With MACE-MPA-0 (machine-learned potential), we obtain for InGa3P2Sb2 [C2] an E$_{form}$ of -0.24 eV atom⁻¹. Calculations on ordered Ta$_{2}$W$_{0.5}$Mo$_{0.5}$Pt [Amm2] with DFT-PBEsol yield an E$_{form}$ of -0.31 eV atom⁻¹. With DFT-r2SCAN, we obtain for Ti$_{6}$Ta$_{3}$ZrHf$_{2}$ [Cmmm] an E$_{form}$ of 0.09 eV atom⁻¹. With DFT-HSE06, we obtain for SnGa$_{2}$CdAs$_{4}$ [I$\bar{4}$2m] an average electron effective mass of 0.03 mₑ. With SOGGA, we obtain for CaRaSe$_{2}$ [R$\bar{3}$m] an average electron effective mass of 0.39 mₑ. Calculations on Al$_{3}$GaLa [Fmm2] with DFT-PBEsol yield a lattice parameter along the a axis of 6.034 Å, a unit-cell edge length b of 6.036 Å, a unit-cell edge length c of 11.12 Å, a theoretical density of 4.747 g/cm^3, a mean nearest-neighbour (NN) spacing of 2.699 Å and an average bond length from La to its 16 closest atoms of 3.386 Å. Calculations on double perovskite ScBa$_{2}$SbO$_{6}$ with DFT-r2SCAN yield a lattice parameter along the a axis of 8.228 Å, a theoretical density of 6.407 g/cm^3 and a mean nearest-neighbour (NN) spacing of 2.192 Å. Experimentally, ScBa2SbO6 (Fm-3m) has a = 8.2 Å (powder X-ray diffraction). Experimentally, ScBa2SbO6 (tetragonal) has a density of 6.54 g/cm³. With DFT-HSE06, we obtain for AgNa$_{3}$Br$_{3}$I [Cm] a computed VBM–CBM gap of 4.08 eV. Calculations on NiAuO$_{2}$ [P6$_{3}$/mmc] (on the lattice of AuRhO2) with PBEsol+SOC yield a magnetization M of 0.24 Bohr magnetons per atom. With TASK, we obtain for TlGdS$_{2}$ [R$\bar{3}$m] a maximum local spin moment of 6.765 Bohr magnetons. With SevenNet-l3i5 (machine-learned potential), we obtain for SrKSb [F$\bar{4}$3m] a volume of 43.7 Å3/atom. With LDA (VWN), we obtain for PdMg$_{2}$O$_{4}$ [Cmmm] a computed VBM–CBM gap of 1.53 eV. With WC, we obtain for Sn$_{4}$PbMgSe$_{6}$ [P2/m] (remark: doubtful: it includes the strain energy of another functional's geometry) an E$_{form}$ of -0.57 eV atom⁻¹. Calculations on ZnCdHg2SeTe3 [Pmm2] with rev-vdW-DF2 yield an E$_{form}$ of -0.26 eV atom⁻¹. With HISS, we obtain for CrRb$_{3}$O$_{3}$F$_{3}$ [R3] a volume of 17.9 Å3/atom. With DFT-HSE06, we obtain for BiLi$_{2}$RbBr$_{3}$Cl$_{3}$ [P1] (+1% biaxial strain in the (100) plane, other dimensions held) a computed VBM–CBM gap of 4.49 eV. With mBEEF, we obtain for TaLuP$_{2}$ [P6$_{3}$/mmc] a density of states within about 0.2 eV of the Fermi energy of 0.060 states/eV per atom. Calculations on SrCaMn4P4 [Cmmm] with TASK yield a magnetization M of 1.22 Bohr magnetons per atom. Calculations on Mg$_{2}$GeO$_{4}$ [Cmc2$_{1}$] with SCAN+rVV10 yield a m$_{h}$* (harmonic average over directions) of 1.727 mₑ. Calculations on ordered GeS$_{0.25}$Se$_{0.5}$Te$_{0.25}$ [P4mm] with DFT-PBEsol yield a volume of 22.4 Å3/atom. With DFT-r2SCAN, we obtain for YLaGe$_{2}$ [Amm2] a theoretical density of 6.185 g/cm^3, a mean nearest-neighbour (NN) spacing of 2.882 Å, a lattice parameter along the a axis of 4.048 Å, a unit-cell edge length b of 4.460 Å and a unit-cell edge length c of 11.09 Å. Calculations on CuRh$_{3}$Mg$_{4}$ [R$\bar{3}$m] with PET-OMat-S (machine-learned potential) yield an elastic constant C$_{44}$ of 45.33 GPa, a Poisson's ratio (Voigt–Reuss–Hill average) of 0.282, a polycrystalline P-wave velocity of 5.208 km s⁻¹, a speed of sound (shear waves, polycrystal) of 2.871 km s⁻¹ and a θ$_{D}$^el of 385.1 K. Calculations on MgLuAlO4 [Imma] (+2% uniaxial strain along [010]) with DFT-PBEsol yield a lowest ω$_{opt}$(Γ) (< 0 if imaginary) of 69.41 cm⁻¹, a mean electronic dielectric constant ε$_{∞}$ of 3.639 and a directionally averaged long-wavelength refractive index of 1.908. With DFT-r2SCAN, we obtain for ordered Cd$_{0.5}$Zn$_{0.5}$SnAs$_{2}$ [I$\bar{4}$] (at 4.5 GPa) (remark: without LO-TO splitting) an ω$_{max}$(Γ) of 254 cm⁻¹. Calculations on AgYLaNa [P4mm] with DFT (LDA) yield a volume of 26.9 Å3/atom. With DFT-r2SCAN, we obtain for Mg3Zn2 [P-3m1] a volume of 19.7 Å3/atom. With DFT-r2SCAN, we obtain for vacancy-ordered double perovskite Cs2HfBr6 [Fm-3m] (started as Fm-3m) a low-frequency dielectric constant of 6.4. Calculations on GeSi$_{2}$ [Imma] (-1% biaxial strain in the (001) plane) with DFT-PBEsol yield a ΔE vs. the undeformed cell of 2.092 meV/atom and a mean in-plane normal stress in the tension-positive convention of -1.625 GPa. Calculations on Sc3AuGa2 [P4/mmm] with DFT-HSE06 (remark: doubtful: it includes the strain energy of another functional's geometry) yield an E$_{form}$ of -0.70 eV atom⁻¹. Calculations on LaCuAl2Ga [I4mm] (-3% biaxial strain in the (001) plane) with DFT (LDA) yield a density of states within about 0.2 eV of the Fermi energy of 0.241 states/eV per atom, a ΔE vs. the undeformed cell of 14.90 meV/atom and a mean in-plane normal stress in the tension-positive convention of -4.335 GPa. Calculations on delafossite CuAlO2 [R-3m] (-0.8% uniaxial strain along [11-20]) with PET-OMat-S (machine-learned potential) yield a volume of 10.1 Å3/atom. Measurements on unstrained CuAlO2 (R-3m) find a volume of 10.04 Å³/atom (diffraction). Calculations on AgInCl4 [I-4] (at 1.5 GPa) with DFT-HSE06 yield a computed VBM–CBM gap of 3.96 eV.